DFT results

HSE gives tin(II) chloride (SnCl₂) in P2₁2₁2₁ (constrained to the GeCl₂ lattice) a theoretical minimum direct energy gap of 3.545 eV. Experiment gives unstrained SnCl2 (Pnma) a band gap of 3.9 eV (300 K, diffuse reflectance).

r²SCAN predicts that CdHgS₂ in P-4m2 has a theoretical minimum direct energy gap of 0.578 eV.

HSE predicts that Al₃NPAs in P3m1 has a theoretical minimum direct energy gap of 0.161 eV.

vdW-DF gives Ca₄AsSe₂Cl in I4/mmm a theoretical minimum direct energy gap of 1.831 eV.

DD-RSH-CAM predicts that MgScNO in P4/mmm (uniaxial strain ε = -1.2% along [001]) has a theoretical minimum direct energy gap of 2.372 eV.

HSE predicts that beryllium hydride (BeH₂) in I-42d (-3.6% strain along the [100] axis, no transverse cell relaxation) has a theoretical minimum direct energy gap of 7.023 eV.

HSE gives BaSi2 in P4332 (+2.4% biaxial strain in the (001) plane, other dimensions held) a theoretical minimum direct energy gap of 0.388 eV, an elastic strain energy of 11.29 meV atom⁻¹ and a direction-averaged in-plane stress σip (positive for tension) of 2.890 GPa. When BaSi2 (Pnma) is measured, the smallest direct gap is 1.39 eV (film, 500 nm, 295 K, direct absorption edge from photocurrent spectrum).

HSE predicts that tetragonal SiS2 in I-42d (-0.8% biaxial strain in the (001) plane) has a theoretical minimum direct energy gap of 4.304 eV.